Simulation summary

1. wurtzite aluminium antimonide [P63mc, No. 186]: r2SCAN+D4 (remark: without LO-TO splitting) ω_max(Γ) 329 1/cm; vs experiment: AlSb (F-43m): highest zone-centre phonon = 319 cm⁻¹ (infrared reststrahlen reflectivity)
2. monoclinic ordered GeSe0.375Te0.625 [Cm, No. 8]: PET-OMAD-S (machine-learned potential) (remark: without LO-TO splitting) ω_max(Γ) 188 1/cm
3. ReMoS4, sheet, isotropic in-plane strain of +1%: PET-OMAD-S (machine-learned potential) (remark: without LO-TO splitting) ω_max(Γ) 404 1/cm
4. monoclinic ordered Sn0.5Si0.5O2 [Pc, No. 7]: LDA (remark: without LO-TO splitting) ω_max(Γ) 1073 1/cm
5. tetragonal AlIn2As3 [I-4m2, No. 119]: MACE-MPA-0 (machine-learned potential) (remark: without LO-TO splitting) ω_max(Γ) 319 1/cm
6. rhombohedral cobalt orthotellurate [R3, No. 146]: PET-OMat-S (machine-learned potential) (remark: not the ground state; without LO-TO splitting) ω_max(Γ) 621 1/cm
7. hexagonal AlB5As6 [P-62m, No. 189]: GFN1-xTB (tight binding) (remark: without LO-TO splitting) ω_max(Γ) 891 1/cm
8. fluorite-type Ga2Pt [Fm-3m, No. 225]: LDA (remark: without LO-TO splitting) ω_max(Γ) 174 1/cm
9. KMgScN2 [P-4m2]: PET-OMAD-S+D3(BJ) (machine-learned potential) (remark: without LO-TO splitting) ω_max(Γ) 528 1/cm
10. monoclinic TiGeSiO6 [P2, No. 3]: rigid-ion Morse (force field) (remark: without LO-TO splitting) ω_max(Γ) 1052 1/cm
11. KAlF4 [I-4m2]: PBE (remark: without LO-TO splitting) ω_max(Γ) 759 1/cm
12. trigonal ordered CdS0.5Se0.5 [P3m1, No. 156]: PET-OMAD-S (machine-learned potential) (remark: without LO-TO splitting) ω_max(Γ) 260 1/cm
13. hexagonal Zn2Th [P6/mmm, No. 191], [1-100]–[11-20] shear strain: +2.4%: r²SCAN (remark: without LO-TO splitting) ω_max(Γ) 198 1/cm
14. rhombohedral CdSnSTe [R3m, No. 160]: PET-OMat-S (machine-learned potential) (remark: without LO-TO splitting) ω_max(Γ) 180 1/cm
15. monoclinic silver lanthanum double tungstate [C2/m, No. 12]: PET-OMAD-S (machine-learned potential) (remark: without LO-TO splitting) ω_max(Γ) 908 1/cm
16. monoclinic VTa3O10 [Pm, No. 6]: MACE-MPA-0+D3(BJ) (machine-learned potential) (remark: without LO-TO splitting) ω_max(Γ) 865 1/cm
17. rhombohedral indium sulphide [R-3m, No. 166]: PET-MAD-S 1.6+D3(BJ) (machine-learned potential) (remark: without LO-TO splitting) ω_max(Γ) 298 1/cm; vs experiment: In2S3 (beta, I41/amd): highest zone-centre phonon = 368 cm⁻¹ (300 K, Raman)
18. L12 TiNi3 [Pm-3m]: PBEsol (remark: without LO-TO splitting) ω_max(Γ) 280 1/cm
19. wurtzite AlAs [P63mc]: r²SCAN (remark: without LO-TO splitting) ω_max(Γ) 368 1/cm; vs experiment: AlAs (zinc blende, F-43m): highest zone-centre phonon = 363 cm⁻¹ (Raman)
20. cubic ordered Cs0.5K0.5 [Pm-3m, No. 221]: r²SCAN (remark: without LO-TO splitting) ω_max(Γ) 54 1/cm
21. rhombohedral SnAl2BaO6 [R32, No. 155]: MACE-MPA-0+D3(BJ) (machine-learned potential) (remark: without LO-TO splitting) ω_max(Γ) 740 1/cm
22. hexagonal AgK5S3 [P-62m, No. 189]: PET-MAD-S 1.6 (machine-learned potential) (remark: without LO-TO splitting) ω_max(Γ) 257 1/cm
23. cubic ordered BeSe0.75S0.25 [P-43m, No. 215], -3% biaxial strain in (111), no Poisson relaxation: LDA (remark: doubtful; without LO-TO splitting) ω_max(Γ) 706 1/cm
24. tetragonal SnZr2HfSe8 [I-4, No. 82]: MACE-MPA-0 (machine-learned potential) (remark: without LO-TO splitting) ω_max(Γ) 202 1/cm